DFT results

We ran r2SCAN+SOC on a (010) slab of AgFrS (Cmcm, no. 63) (13.7 Å thick) and found that its calculated minimum direct energy gap is 1.742 eV.

We ran r2SCAN meta-GGA on a (11-20) slab of CdPb$_2$SeTe$_2$ (P3m1, no. 156) (4.4 Å thick) and found that its calculated minimum direct energy gap is 1.749 eV.

When a sheet of TiMo2S6 (Cm) (1 layer) is calculated with rVV10, the calculated minimum direct energy gap is 0.161 eV.

When a (110) slab of SnCsSb (C2/m, no. 12) (8.4 Å thick) is calculated with DFT (PBEsol), the calculated minimum direct energy gap is 0.430 eV.

We ran HSE06 hybrid DFT on a (100) slab of MgRb$_2$CsBr$_5$ (Immm, no. 71) (5.2 Å thick) and found that its calculated minimum direct energy gap is 4.785 eV.

When K2ThAu2Te4 (C2/m) is calculated with revTPSS, the calculated minimum direct energy gap is 0.925 eV.

We ran HSE06+D3 on a freestanding sheet of InSb$_3$S$_6$ (Cmc2$_1$, no. 36) (thickness 1 layer) and found that its calculated minimum direct energy gap is 2.259 eV.

We ran HSE06 hybrid DFT on a freestanding sheet of MoCu$_2$Se$_4$ (I-42m, no. 121) (layer count 3) and found that its calculated minimum direct energy gap is 1.994 eV.

We ran HSE03 on a (100) slab of YSrSe$_2$F (P4/nmm, no. 129) (8.1 Å thick) and found that its calculated minimum direct energy gap is 1.428 eV.

When a (100) slab of GaIn$_5$As$_2$Sb$_4$ (C2, no. 5) (20.1 Å thick) is calculated with HSE06 hybrid DFT, the calculated minimum direct energy gap is 0.558 eV.

We ran HSEsol on the (001) surface of CsI2Br (Pnma) (4.8 Å film) and found that its calculated minimum direct energy gap is 3.190 eV.

We ran HSE06 hybrid DFT on a (010) slab of Cs$_2$SiH$_2$F$_4$ (C2/m, no. 12) (8.8 Å thick) and found that its calculated minimum direct energy gap is 5.083 eV.

When a (100) slab of silver gallium ditelluride (P2$_1$/c, no. 14) (7.6 Å thick) is calculated with HISS+SOC, the calculated minimum direct energy gap is 2.569 eV. In the lab, bulk AgGaTe2 (I-42d) shows a band gap of 1.32 eV.

We ran HISS on the (11-20) surface of KNaPH (P3m1) (7.4 Å film) and found that its calculated minimum direct energy gap is 1.395 eV.

We ran HSE06+D3(BJ) on o-silicon diphosphide (Pnma, no. 62) and found that its calculated minimum direct energy gap is 1.995 eV. Experimentally, it has a smallest direct gap of 2.26 eV (orthorhombic layered, polarisation-resolved reflectance contrast).

When a (11-20) slab of AuAgCs$_2$Te$_2$ (P-6m2, no. 187) (9.5 Å thick) is calculated with HSE12, the calculated minimum direct energy gap is 2.814 eV.

We ran HSE06 hybrid DFT on a (010) slab of GaRbP (C2/m, no. 12) (5.9 Å thick) and found that its calculated minimum direct energy gap is 0.988 eV.

We ran r2SCAN meta-GGA on a (100) slab of ordered Ga$_{0.2}$Al$_{0.8}$As (I-4m2, no. 119) (8.0 Å thick) and found that its calculated minimum direct energy gap is 2.005 eV.

We ran HSE06 hybrid DFT on the (110) surface of KAlTi2O6 (C2/c) (13.5 Å film) and found that its calculated minimum direct energy gap is 5.623 eV.

We ran HSE12s on Rb2KAs(0001) (P63/mmc) (slab thickness = 10.7 Å) and found that its calculated minimum direct energy gap is 0.602 eV.

We ran GW (G0W0 from r2SCAN) on a (001) slab of cotunnite plumbous chloride (5.0 Å thick) and found that its calculated minimum direct energy gap is 5.043 eV. When PbCl2 (Pnma) is measured, the band gap is 4.86 eV (probably a direct gap, at an unstated temperature, from optical spectra, on microcrystals embedded in NaCl).

We ran HISS on ZrAg$_2$Sr$_2$S$_5$ (C2/m, no. 12) and found that its calculated minimum direct energy gap is 1.883 eV and its hole eff. mass (directional harmonic avg.) is 0.550 m_e.

We ran HSE12 on a (11-20) slab of CaCsSbCl$_6$ (P312, no. 149) (14.0 Å thick) and found that its calculated minimum direct energy gap is 4.556 eV.

When a (010) slab of M'-ytterbium orthotantalate (10.7 Å thick) is calculated with HSE06 hybrid DFT (remark: 4f levels left out), the calculated minimum direct energy gap is 5.867 eV.